CdHg2ZnTe4 (P-4m2) was studied in LDA (remark: without LO-TO splitting), where its highest-frequency Γ mode without LO–TO splitting equals 178 cm^-1. Within HSE06, AuRb<sub>2</sub>Cs<sub>2</sub>I<sub>2</sub>Cl (No. 10) is found to have a calculated band-gap energy of 4.0 eV. Measurements on Ga2O3 (beta, monoclinic, C2/m) find a band gap of 4.6 eV (powder, 300 K, diffuse reflectance). Within LDA, gallium oxide (No. 148) is found to have a calculated band-gap energy of 2.8 eV. BiAu<sub>2</sub>In (No. 6) was studied in MACE-MPA-0 (machine-learned potential) (remark: doubtful: it relaxed to a cell whose proportions differ from the given one's by over 8%), where its ΔH<sub>f</sub> equals -0.1 eV atom⁻¹. Cu<sub>2</sub>Nb (No. 139) was studied in SevenNet-0 (machine-learned potential), where its modulus of rigidity (Hill average) equals 27.01 GPa, its Young's modulus (Voigt–Reuss–Hill average) equals 75.14 GPa, its elastic stiffness coefficient c<sub>11</sub> equals 130.1 GPa, its elastic stiffness coefficient c<sub>12</sub> equals 121.5 GPa, its elastic stiffness coefficient c<sub>13</sub> equals 93.06 GPa and its elastic stiffness coefficient c<sub>33</sub> equals 155.4 GPa. In<sub>2</sub>PdHf (No. 123) was studied in rev-vdW-DF2, where its mean atomic volume equals 20 Å³/atom. ZnSc2GeN4 (I-4) (on the lattice of ZnSc2SnN4) was studied in r2SCAN0+SOC, where its calculated minimum direct band gap equals 4.947 eV. Within HSE06, V4GeSn3 (P-43m) (remark: not the ground state) is found to have a frequency of the lowest Γ-point optical mode (negative values denote imaginary frequencies) of -79.00 cm^-1. Mg3ZnZr4Rh4 (I4mm) was studied in MACE-MPA-0 (machine-learned potential), where its modulus of rigidity (Hill average) equals 45.99 GPa, its Young's modulus (Voigt–Reuss–Hill average) equals 118.3 GPa, its highest phonon frequency at q = 0 for the cell used in the calculation equals 279.8 cm^-1, its MgZrRh–ZnZrRh mixing energy (P4/nmm endmembers as reference) equals -5.936 meV per atom, its Hill-averaged Poisson ratio equals 0.286 and its v<sub>L</sub> (polycrystal) equals 4.646 km/s. Cs2AgBr (R3m) was studied in PBEsol, where its average electron effective mass equals 0.37 m_e. As measured, Pt2Nb (Immm) has a volume of 15.60 Å³/atom (diffraction). Within PBEsol, Pt<sub>2</sub>Nb (No. 139) is found to have a mean atomic volume of 16 Å³/atom. Within PBEsol0, Ga<sub>7</sub>P<sub>6</sub>As (No. 160) is found to have a calculated band-gap energy of 2.6 eV. Within r2SCAN+SOC, GaLaAsF (No. 129) is found to have a density of electronic states g(E) within roughly 0.2 eV on either side of the Fermi level of 0.428 states/eV per atom. Within r2SCAN, ScSeF (P63/mmc) (on the lattice of YSeF) is found to have an average nearest-neighbor distance of 2.547 Å and a ⟨d⟩ from the Sc site to its 3 NNs of 2.297 Å. GaZr<sub>3</sub> (No. 223) (cell parameters taken from Ti<sub>3</sub>Ga) was studied in r2SCAN, where its average nearest-neighbor distance equals 2.603 Å and its ⟨d⟩ from the Zr site to its 14 NNs equals 2.939 Å. Within HSE06, YSc2N (R-3m) is found to have a ΔH<sub>f</sub> of -0.9 eV atom⁻¹. Within HSE06, AlYSi (No. 189) is found to have a calculated band-gap energy of 0.0 eV. Within PBEsol, Sc4Se4TeS (C2/m) is found to have a mean atomic volume of 24 Å³/atom. Within PBEsol, HfCu<sub>2</sub>P<sub>2</sub> (No. 164) is found to have a compression modulus of 149 GPa. Sc2NiSb (Amm2) (on the lattice of Sc2NiAs) was studied in r2SCAN, where its density of electronic states g(E) within roughly 0.2 eV on either side of the Fermi level equals 0.498 states/eV per atom and its mean Fermi speed equals 3.358 10⁵ m/s. ZnGaLa (No. 12) (cell parameters taken from LaGaAl) was studied in PBEsol, where its bulk resistivity at room temperature equals 79 μΩ·cm. Within r2SCAN, Nb<sub>2</sub>Ta<sub>2</sub>CN (No. 6) is found to have a ΔH<sub>f</sub> of -0.8 eV atom⁻¹. Within r2SCAN, Cr<sub>3</sub>TiN<sub>4</sub> (No. 221) (remark: not the ground state) is found to have a ΔH<sub>f</sub> of -1.1 eV atom⁻¹. Ga<sub>3</sub>AlAg<sub>6</sub>Sr<sub>2</sub> (No. 187) was studied in HSE06, where its ΔH<sub>f</sub> equals -0.2 eV atom⁻¹. Cd<sub>5</sub>S<sub>2</sub>Te<sub>3</sub> (No. 44) was studied in optB88-vdW, where its calculated minimum direct band gap equals 0.261 eV. Within PBEsol, trigonal TiRuV2N4 (P3m1, trigonal) is found to have a compression modulus of 265 GPa. Experimentally, unstrained AgAlSe2 (chalcopyrite, I-42d) has a band gap of 2.55 eV. silver aluminum selenide (No. 156) (ε_[1-100] = +1.5%, uniaxial) was studied in HSE06, where its calculated band-gap energy equals 1.9 eV. Lu<sub>4</sub>Ba<sub>3</sub>O<sub>9</sub> (No. 146) (-2.4% biaxial strain parallel to (10-10)) was studied in r2SCAN (remark: doubtful: two programs disagree under PBEsol), where its total energy per atom referenced to zero strain equals 13.73 meV per atom. Pd<sub>2</sub>HfP<sub>2</sub> (No. 164) was studied in HSE06 (remark: doubtful: it includes the strain energy of another functional's geometry), where its ΔH<sub>f</sub> equals -0.9 eV atom⁻¹. potassium tetrafluorogallate (No. 123) was studied in PBEsol, where its calculated minimum direct band gap equals 5.424 eV. Within r2SCAN, AuPtScMg (No. 216) (cell parameters taken from MgScPtCu) is found to have a density of electronic states g(E) within roughly 0.2 eV on either side of the Fermi level of 0.417 states/eV per atom and a mean Fermi speed of 8.980 10⁵ m/s. Within PBEsol, Co<sub>2</sub>CaAs<sub>2</sub> (No. 164) is found to have a density of electronic states g(E) within roughly 0.2 eV on either side of the Fermi level of 0.803 states/eV per atom.